First-principles data

[DFT-PBEsol] Au1 Cs3 Se1 (space group P6_3/mmc, hexagonal): calculated Eg (direct) = 1.850 eV
[HSE06@PBE] TaNbO5 (space group Pmm2), +3.38% shear strain between [100] and [001]: calculated Eg (direct) = 4.584 eV
[HSE06@PBE] Hg1 S2 Zn1 (space group P3m1, trigonal): calculated Eg (direct) = 1.458 eV
[HSE06@PBE] Bi2 Sn1 Te4, two-dimensional (2D) nanosheet: calculated Eg (direct) = 1.102 eV
[DFT-r2SCAN] Ba2 O6 Sn1 Ti1 (space group Amm2, orthorhombic): calculated Eg (direct) = 3.266 eV
[SCAN] Ge3Si2 (space group R3m): calculated Eg (direct) = 0.659 eV
[DFT-r2SCAN] S3 Se2 Zn5 (space group I-4m2, tetragonal): calculated Eg (direct) = 2.235 eV
[GW (G0W0@PBE)] cubic perovskite SrTiO3, under biaxial strain of +1% in the (001) plane, other dimensions fixed: calculated Eg (direct) = 3.501 eV; vs experimental value: unstrained SrTiO3 (cubic perovskite, Pm-3m): smallest direct gap = 3.75 eV
[DFT-PBEsol] Ca1 In1 P2 Rb1 (space group P-4m2, tetragonal), +1.2% isotropic strain within the (001) plane: calculated Eg (direct) = 0.872 eV
[HSE06@PBE] Mg4 Se3 Te1 (space group P3m1, trigonal), under uniaxial strain of +1.6% in the [1-100] direction, other dimensions fixed: calculated Eg (direct) = 2.404 eV
[DFT (LDA)] Mg1 Pb1 S1 Se1 (space group Pmm2, orthorhombic), at the lattice parameters of PbCdSSe: calculated Eg (direct) = 1.583 eV
[DFT-r2SCAN] double perovskite Ba2MgMoO6: calculated Eg (direct) = 2.530 eV; vs experimental value: band gap = 2.7 eV (powder, diffuse reflectance)
[PBE+D3(BJ)] Br1 Hg1 P1 Sr1 (space group Pmm2, orthorhombic), [010] axis strained uniaxially by +2%: calculated Eg (direct) = 0.863 eV
[HSE06@PBE] As1 I1 Zn2 (space group R3m, rhombohedral): calculated Eg (direct) = 1.216 eV
[DFT (LDA)] As1 In2 P1 (space group Pmn2_1, orthorhombic) (remark: doubtful: the gap is so narrow that the bands may be crossed or inverted): calculated Eg (direct) = 0.064 eV
[PBE+D3(BJ)] Mo1 S1 Se1 (space group P-6m2, hexagonal), under biaxial strain of +1.5% in the (0001) plane, other dimensions fixed: calculated Eg (direct) = 1.278 eV